Calculated properties

At the WC level, Zr at the Ti position in Ti₂CN [R3̄m] (with 7.14% zirconium) shows a density of states N(E) averaged over approximately EF ± 0.4 eV of 0.320 states/eV per atom.

According to PBE, neutral antisite Ca on the Ag sublattice in CaAg₂P₂ [I4/mmm] (calculated in a cell of 25 atoms) has an avg. 1NN radial relaxation around the defect (+ outward, − inward) of 0.088 Å and a displacement d_max of the most displaced host atom of 0.131 Å.

At the EAM (force field) level, Fe₄Ni₃ [C2/m] shows a B0 of 199 GPa.

According to PBE, the (111) surface plane of nickel [Fm3̄m] (9.9 Å thick layer) (remark: doubtful: it includes the strain energy of another functional's geometry) has a specific surface energy of 1.9 J/m2. Experimentally, Ni (Fm-3m) has a mean surface energy of 1.86 J/m².

At the rVV10 level, SnGe3I8 [R-3m] shows a shear modulus (VRH average) of 8.59 GPa, an aggregate Young's modulus Y (VRH) of 22.35 GPa, a stiffness matrix element C11 of 35.77 GPa, a stiffness matrix element C12 of 13.03 GPa, a stiffness matrix element C13 of 11.28 GPa and a stiffness matrix element C33 of 27.61 GPa.

At the WC level, neutral antisite Nb on the Al sublattice in L21 NbFe₂Al (calculated in a cell of 32 atoms) (remark: doubtful: the moment doesn't fit the electron count, so bands are partly filled on this k-mesh) shows a theoretical HOMO-LUMO gap of 0.000 eV.

At the PBE+D3 level, the (101̄1) surface plane of tetratin triphosphide [R3̄m] (3.5 Å thick layer) shows a specific surface energy of 0.5 J/m2.

According to PBEsol, Ti₂GeO₆ [C2] (remark: doubtful) has an electron effective mass m* of 1.82 mₑ.

At the PBE level, BNbO₄ [I4₁/amd] (remark: doubtful: it includes the strain energy of another functional's geometry) shows a formation energy per atom of -2.5 eV/atom.

According to PBEsol, the (100) surface plane of HfTiSi₂ [Pmn2₁] (7.4 Å thick layer) has a specific surface energy of 2.1 J/m2.

According to PBE, fcc elemental silver has a density of states N(E) averaged over approximately EF ± 0.2 eV of 0.254 states/eV per atom and a mean magnitude of the group velocity on the Fermi surface of 14.69 10⁵ m/s.

At the PET-MAD-S 1.6 (machine-learned potential) level, Ga₄Sb₃P [P4̄3m] shows a V/N of 27 Å^3/atom.

At the LDA level, Ni at the Zn position (site 1 of 2) in Mg₃CdZn₂O₆ [P3m1] (substituted fraction x = 1/6) shows a lattice parameter a of 3.265 Å, a unit-cell edge length c of 15.73 Å, an average nearest-neighbor distance at the 4-coordinate dopant site of 1.939 Å and a relative change in volume per atom of -0.256 %.

According to HSE06@PBE, the neutral Br vacancy in Pb₂BrI₃ [P3m1] (calculated in a cell of 24 atoms) has a theoretical widest band gap in the vicinity of the Fermi level of 1.806 eV, a theoretical HOMO-LUMO gap of 0.599 eV, a net magnetic moment of the simulation cell (spin only) of 1 Bohr magnetons and a maximum site-projected spin moment of 0.075 Bohr magnetons.

According to LDA, a thin (100)-oriented layer of NbWSi₄ (film thickness ca. 8 Å, Miller indices {001} referred to the underlying tetragonal lattice) has a density of states N(E) averaged over approximately EF ± 0.2 eV of 0.579 states/eV per atom.

According to PET-OMat-S (machine-learned potential), wurtzite aluminum arsenide has a V/N of 24 Å^3/atom. Experiment gives AlAs (F-43m) a volume of 22.67 Å³/atom (diffraction).